First-principles data

## AlVO4 (space group Cmcm)
DFT (LDA) results
remark: doubtful
m_e*: 2.20 mₑ

## RuNiAgAl2 (space group I4mm)
v2-sregTM results
density of states N(E) averaged over approximately E_F ± 0.2 eV: 0.389 states/eV per atom

## tetragonal strontium molybdate, biaxial ε_∥ = +1.5%, (100) plane
DFT-r2SCAN results
c-axis length: 12.16 angstrom
density ρ: 4.612 g/cc
average distance from each atom to its closest neighbor: 1.912 angstrom
minimum distance from Mo to its nearest neighbors: 1.773 angstrom
d_max from Mo to its first coordination shell: 1.777 angstrom
perpendicular strain ε_⊥ along the (100) normal: -1.377 %
experiment: unstrained SrMoO4 (I41/a): a = 5.396, c = 12.025 Å; unstrained SrMoO4 (scheelite, I41/a): density 4.662 g/cm³

## rhombohedral Ta2AlC (space group R3m)
DFT-PBEsol results
resistivity ρ at 300 K: 13 μΩ-cm
experiment: Ta2AlC (P63/mmc): resistivity 23 μΩ cm (273 K)